In the lab, CdCO3 (R-3c) shows a volume of 11.39 Å³/atom (diffraction). With optB88-vdW, we obtain for otavite (cadmium carbonate) (space group R3̄c) a mean atomic volume of 11.8 Å3/atom.

Calculations on Cu₉CoPt₂ (space group P4/mmm) with optB86b-vdW (remark: doubtful: it includes the strain energy of another functional's geometry) yield an enthalpy of formation of -0.02 eV/atom.

With LDA, we obtain for an ultrathin sheet of TaTe₂ (tantalum ditelluride) (in-plane εxx = εyy = +1.5%) an average nearest-neighbor distance of 2.769 Å, a thickness d from the bottommost to the topmost atom of 3.588 Å, a distance from tantalum to the closest atom in its first coordination shell of 2.769 Å and a longest Ta bond length in the first coordination shell of 2.769 Å.

Experiment gives Si3N4 (P63/m) at ambient pressure an electronic permittivity of 4. Calculations on β-silicon nitride (space group P6₃/m) (at a pressure of 2.5 GPa) with PBEsol yield a lowest ω_opt(Γ) (< 0 if imaginary) of 171.9 cm-1 and an average high-frequency dielectric constant of 4.297.

Experimentally, FeNi3 (Pm-3m) has a volume of 11.14 Å³/atom (diffraction). Calculations on FeNi₃ (space group R3̄m) with PBEsol yield a mean atomic volume of 10.6 Å3/atom.

With PBE, we obtain for TiCdNSb (space group P3m1) a mean atomic volume of 23.4 Å3/atom.

With PBE, we obtain for W₂TaTiN₄ (space group P3m1) (at a pressure of 1.5 GPa) a lattice parameter along the a axis of 3.068 Å, a c of 12.02 Å, a density of 11.06 g/cc, an average nearest-neighbor distance of 1.959 Å, a distance from tantalum to the closest atom in its first coordination shell of 1.990 Å and a longest Ta bond length in the first coordination shell of 2.107 Å.

Calculations on an ultrathin sheet of MoSeTe (in-plane εxx = εyy = -1.2%) with LDA (remark: doubtful) yield an electron affinity of 4.38 eV.

Calculations on NiTi₃Si₄ (space group Pm) (-1.5% uniaxial strain parallel to [001]) with MACE-MPA-0 (machine-learned potential) yield a mean atomic volume of 13.9 Å3/atom.

With PBEsol, we obtain for TiZrSn₂O₆ (space group I4mm) a mean atomic volume of 13.4 Å3/atom.

Calculations on NbTaNa₂O₆ (space group R3) with MACE-MPA-0 (machine-learned potential) yield an enthalpy of formation of -2.70 eV/atom.

Calculations on In₄PAs₂Sb (space group Pm) (-2% uniaxial strain parallel to [010]) with LDA yield a calculated bandgap energy of 0.00 eV.

Calculations on orthorhombic tridymite (SiO2) (space group C2221) (+1.6% uniaxial strain along [100]) with AM05 yield an E_strained − E_unstrained of 0.593 meV per atom and a uniaxial stress σ (positive in tension) of 0.821 GPa.

With GW (G0W0@PBEsol), we obtain for Al2AsSb (space group P-4m2) (-2% uniaxial strain along [100]) a calculated Eg (direct) of 1.161 eV.

With r²SCAN, we obtain for GaTlNi₂O₅ (space group Cmcm) a net magnetization of 0.00 μB per atom.

With PBEsol, we obtain for Mo3Sb7 (space group Im-3m) (+0.5% uniaxial strain along [111]) a mean atomic volume of 21.8 Å3/atom.

Calculations on Nb₂CIn MAX phase with LDA yield a D(E) averaged from about 0.2 eV below to about 0.2 eV above EF of 0.464 states/eV per atom.

With HSE06@PBE, we obtain for NbTaLi₂O₆ (space group C2) (biaxial ε∥ = +0.75%, (001) plane) a calculated bandgap energy of 5.77 eV.

When Bi2O2Se (I4/mmm) is measured, the Young's modulus is 59.9 GPa. With PW91, we obtain for Bi2O2Se (space group I4/mmm) an arithmetic mean of the Voigt and Reuss shear moduli of 24.53 GPa, a VRH Young's modulus of 66.25 GPa, a c11 of 141.9 GPa, a c12 of 62.86 GPa and a c13 of 38.30 GPa.

With PBE, we obtain for TiZrBa₂O₆ (space group P4/mmm) a lattice parameter along the a axis of 5.823 Å, a c of 4.155 Å, a density of 6.009 g/cc, an average nearest-neighbor distance of 2.203 Å, a distance from barium to the closest atom in its first coordination shell of 2.911 Å and a longest Ba bond length in the first coordination shell of 2.925 Å.

Calculations on Ca3Pb (space group Pm-3m) (+0.8% uniaxial strain along [001]) with AM05 yield an average vF of 2.462 10⁵ m/s.

Calculations on MnLaP (space group P6₃/mmc) with PBE yield an enthalpy of formation of -0.76 eV/atom.

Calculations on Si₃C₂Ge (space group Cm) (biaxial ε∥ = -2.4%, (001) plane) with PBEsol yield a mean atomic volume of 12.7 Å3/atom.

With PBE, we obtain for Nb₂ZrN₃ (space group Immm) (under biaxial strain of +2.4% in the (100) plane, other dimensions fixed) a D(E) averaged from about 0.2 eV below to about 0.2 eV above EF of 0.396 states/eV per atom, an E_strained − E_unstrained of 24.96 meV per atom and a half-trace of the in-plane stress tensor (compression negative) of 14.29 GPa.

Calculations on SnMn₃P (space group R3̄m) with PBEsol (remark: doubtful: it includes the strain energy of another functional's geometry) yield an enthalpy of formation of 0.10 eV/atom.

Calculations on PtN6H12O4 (space group C2/m) with r2SCAN+rVV10 (remark: doubtful: the cells may be in different spin or electronic states, so their differences needn't come from the stated change) yield a mean atomic volume of 7.0 Å3/atom.

Calculations on Ni₄PdIrFe₂ (space group Pmmm) with PBEsol yield a net magnetization of 1.17 μB per atom.

As measured, YAlO3 (P63/mmc) at ambient pressure has a volume of 12.34 Å³/atom (diffraction). Calculations on YAlO3 (space group R-3) (at 4.5 GPa) with PBEsol yield a mean atomic volume of 10.9 Å3/atom.

With PBEsol, we obtain for CdMnS2 (space group Cm) (remark: doubtful) a harmonic mean of the directional hole effective masses of 1.154 m_e.

With PET-MAD-S 1.6+D3(BJ) (machine-learned potential), we obtain for In3Al4P5As2 (space group Cm) a mean atomic volume of 22.9 Å3/atom.

With PET-OMat-S (machine-learned potential), we obtain for V₂Ti₄ZrN₇ (space group R3m) an arithmetic mean of the Voigt and Reuss shear moduli of 146.2 GPa, a VRH Young's modulus of 372.1 GPa, a c11 of 455.2 GPa, a c12 of 167.8 GPa, a c13 of 196.2 GPa and a c33 of 421.6 GPa.

As measured, CsCl (Pm-3m) at ambient pressure has a band gap of 8.3 eV. Calculations on rock-salt CsCl (space group Fm-3m) (at 2 GPa) with HSE06@PBE yield a calculated bandgap energy of 6.38 eV.